Q: What does r²SCAN give for RuO2 (Pa-3)?
A: The atomic volume is 9.5 A^3/atom.
In experiments on RuO2 (P42/mnm), the volume is 10.45 Å³/atom (diffraction).

Q: What does r²SCAN give for GaZnDy (P63mc, hexagonal)?
A: The atomic volume is 19.7 A^3/atom.

Q: What does HSE give for SnP2 (P-421m, tetragonal)?
A: The atomic volume is 23.1 A^3/atom.

Q: What does r²SCAN give for Pb5Ca (Cmmm, orthorhombic)?
A: The atomic volume is 30.4 A^3/atom.

Q: What does r²SCAN give for Ga2Li (Imma, orthorhombic)?
A: The atomic volume is 17.1 A^3/atom.

Task: estimate the r²SCAN result for IrAlMgS4 (Imma, orthorhombic).
Answer: atomic volume 18.6 A^3/atom

Q: What does r²SCAN give for Fe4SrO7 (P-31c, trigonal)?
A: The atomic volume is 12.7 A^3/atom.

Task: estimate the r²SCAN result for InTlF6 (Pmn21, orthorhombic).
Answer: atomic volume 12.0 A^3/atom

Task: estimate the r²SCAN result for LiRu4RhPd2 (P-3m1).
Answer: atomic volume 13.7 A^3/atom

Q: What does r²SCAN give for Au3GdO6 (I41/a, tetragonal)?
A: The atomic volume is 13.8 A^3/atom.

Q: What does r2SCAN+rVV10 give for RbB4N4 (P-3m1)?
A: The atomic volume is 18.1 A^3/atom.

Task: estimate the r2SCAN+rVV10 result for thiospinel Rh2CoS4 (Fd-3m, cubic).
Answer: atomic volume 16.7 A^3/atom

Task: estimate the vdW-DF3-opt2 result for Pt5TeSe3 (P3m1, trigonal).
Answer: atomic volume 20.2 A^3/atom

Task: estimate the r²SCAN result for Ni4SiP6S (R3, rhombohedral).
Answer: atomic volume 13.6 A^3/atom

Q: What does r2SCAN+U give for ordered W0.5Mo0.5O2 (I41md, tetragonal)?
A: The atomic volume is 11.8 A^3/atom.

Q: What does rev-vdW-DF2 give for Bi(CO3)F (Amm2)?
A: The atomic volume is 12.9 A^3/atom.